DFT results

HSE predicts that CaPdF4 (I4/mcm) has a theoretical smallest direct gap of 3.49 eV, a density of 4.51 g cm⁻³ and a signed distance to the hull of all other phases (positive above) of -9 meV atom⁻¹. As measured, it has a density of 4.58 g/cm³ (KBrF4 type, X-ray).
HSE predicts that GaMoO3 (R-3) has a theoretical smallest direct gap of 3.41 eV and a density of 6.75 g cm⁻³.
HSE gives RbBaNbO4 (P4/nmm) a theoretical smallest direct gap of 3.09 eV.
HSE predicts that α-ferric oxide (R-3c) has a theoretical smallest direct gap of 3.45 eV. In the lab, it shows a smallest direct gap of 2.58 eV (corundum, photoelectrochemical spectral response).
HSE gives Zn2Co3MoS8 (P-43m) a theoretical smallest direct gap of 1.45 eV and a theoretical SOC-corrected band gap of 1.25 eV.
HSE gives Rh2WO6 (P42/mnm) a theoretical smallest direct gap of 1.37 eV, a theoretical SOC-corrected band gap of 1.22 eV, a density of 8.40 g cm⁻³ and a signed distance to the hull of all other phases (positive above) of -5 meV atom⁻¹.
r²SCAN+rVV10 gives PtSi2As4 (P2/m) a theoretical smallest direct gap of 0.96 eV.
r²SCAN gives LaAu3O6 (P21/c) a theoretical smallest direct gap of 2.05 eV.
r²SCAN+rVV10 predicts that TbInZrS5 (C2/m) (remark: 4f levels left out) has a theoretical smallest direct gap of 1.38 eV.
r²SCAN gives BaB5O7N (P21) a theoretical smallest direct gap of 7.53 eV.
r²SCAN+U gives RbKMnV2O7 (P42/mnm) a theoretical smallest direct gap of 2.76 eV.
r²SCAN+rVV10 gives orthorhombic lead(II) oxide a theoretical smallest direct gap of 2.71 eV. Measurements on PbO (P4/nmm) find a smallest direct gap of 2.84 eV (300 K, optical absorption).
HSE gives FeRuO4 (I41md) a theoretical smallest direct gap of 1.48 eV.
HSE predicts that KAlSiAs2 (P63mc) has a theoretical smallest direct gap of 1.11 eV and a theoretical SOC-corrected band gap of 1.03 eV.
r²SCAN+rVV10 predicts that Sc3Se5 (P-1) has a theoretical smallest direct gap of 0.63 eV.
HSE predicts that Cu2CdSnTe3Se (Cm) has a theoretical smallest direct gap of 0.65 eV and a theoretical SOC-corrected band gap of 0.49 eV.
r²SCAN+rVV10 predicts that Y2MgTe4 (Imma) (spin-restricted) has a theoretical smallest direct gap of 0.85 eV.
HSE predicts that Ba2C3 (C2/m) has a theoretical smallest direct gap of 1.71 eV.
HSE predicts that BaSrLaSc2AlO8 (Pc) has a theoretical smallest direct gap of 5.15 eV.
r²SCAN+U predicts that LiCoBr2F (P21/m) has a theoretical smallest direct gap of 2.68 eV.
HSE predicts that Na7VO6 (P42/nnm) has a theoretical smallest direct gap of 2.87 eV.
HSE predicts that triclinic tungsten trioxide (P-1) has a theoretical smallest direct gap of 2.99 eV and a theoretical SOC-corrected band gap of 2.96 eV. In experiments on it, the band gap is 2.6 eV (δ (triclinic), before transition to ε phase near -40 C) and the band gap is 2.75 eV (triclinic delta).
HSE predicts that CdAl2SnAs4 (I-4) has a theoretical smallest direct gap of 1.21 eV.
HSE predicts that HP-bismuth oxide has a theoretical smallest direct gap of 2.46 eV. As measured, Bi2O3 (β, tetragonal, P-421c) has a band gap of 2.58 eV.
HSE gives CuHgF7 (C2/c) a theoretical smallest direct gap of 2.70 eV.
HSE predicts that Li3Fe2(P2O7)2 (P1) has a theoretical smallest direct gap of 3.19 eV, a density of 2.96 g cm⁻³ and a signed distance to the hull of all other phases (positive above) of 6 meV atom⁻¹.
r²SCAN+U gives NiIn2SnO6 (R3) a theoretical smallest direct gap of 1.91 eV.
r²SCAN predicts that BaAu3GaS4 (Pc) has a theoretical smallest direct gap of 2.61 eV.
HSE gives Mn6WO12 (R-3) a theoretical smallest direct gap of 2.42 eV.
HSE predicts that Cs4VS5 (C2/m) has a theoretical smallest direct gap of 2.26 eV and a theoretical SOC-corrected band gap of 2.22 eV.
r²SCANh predicts that Li2FeF4 (P4/mmm) has a theoretical smallest direct gap of 3.17 eV, a density of 2.07 g cm⁻³ and a signed distance to the hull of all other phases (positive above) of 167 meV atom⁻¹.
r²SCAN gives BaZrSnO5 (R-3m) a theoretical smallest direct gap of 2.95 eV.